Calculated properties

HISS predicts that uranium nitride chloride (UNCl) (P4/nmm) has a magnetization M of 0.7 Bohr magnetons per atom.
SCAN predicts that magnesium antimonate (MgSb2O6) (P-421m) has an electron band mass of 0.24 m_0.
vdW-DF-C09 gives NiAgF4 (C2/m) (using the PdAgF4 cell parameters) a magnetization M of 0.2 Bohr magnetons per atom.
AM05 predicts that Ti2PdAg (Fm-3m) has a magnetization M of 0.0 Bohr magnetons per atom.
r2SCAN meta-GGA predicts that WAlS4 (Cmmm) has a formation energy of -0.7 eV/atom.
r2SCAN+rVV10 gives C5FeS5 (C2/c) (at 6 GPa) a calculated bandgap of 1.5 eV.
HSEsol predicts that SbAs5S3Se6 (Cm) has a calculated bandgap of 0.9 eV.
r2SCAN+rVV10 gives an atomically thin sheet of titanous chloride (TiCl3) a CBM depth below vacuum of 5.2 eV.
rev-vdW-DF2 predicts that W2AgTe4 (P3m1) has a mean atomic volume of 25 Å³/atom.
r2SCAN meta-GGA gives Zr2Co2Ag (P4/mbm) a near-Fermi-level density of states (DOS, window half-width ≈ 0.2 eV) of 0.769 states/eV per atom, an arithmetic mean of the Voigt and Reuss shear moduli of 58.23 GPa, a VRH Young's modulus of 154.2 GPa, an elastic modulus C11 of 210.4 GPa, an elastic modulus C12 of 111.0 GPa and an elastic modulus C13 of 114.7 GPa.
SevenNet-0+D3(BJ) (machine-learned potential) predicts that mercury thioindate (HgIn2S4) (I-4) has an arithmetic mean of the Voigt and Reuss shear moduli of 12.69 GPa, a VRH Young's modulus of 33.66 GPa, an elastic modulus C11 of 38.82 GPa, an elastic modulus C12 of 27.81 GPa, an elastic modulus C13 of 28.17 GPa and an elastic modulus C33 of 45.78 GPa.
HSE06 hybrid DFT predicts that Mg6MnAs2 (P-62m) (under uniaxial strain of -0.75% in the [0001] direction) has a calculated bandgap of 0.0 eV.
GGA-PBEsol predicts that HgCd3S4 (R3m) has a calculated smallest valence-to-conduction band gap at the same k-point of 0.434 eV.
r2SCAN+D4 predicts that C26H16O2 (P21/c) has a mean atomic volume of 10 Å³/atom. As measured, it has a volume of 10.26 Å³/atom (296 K, diffraction).
r2SCAN meta-GGA predicts that KYIn2Cl6 (R3) (R3 order with 40% unlike pairs) has a mean atomic volume of 32 Å³/atom.
EAM (force field) gives AuAl8 (I4/mmm) (+0.75% biaxial strain in the (100) plane) a ΔE vs. the undeformed cell of 0.599 meV atom⁻¹ and an avg. in-plane stress (+ = tension) of 0.731 GPa.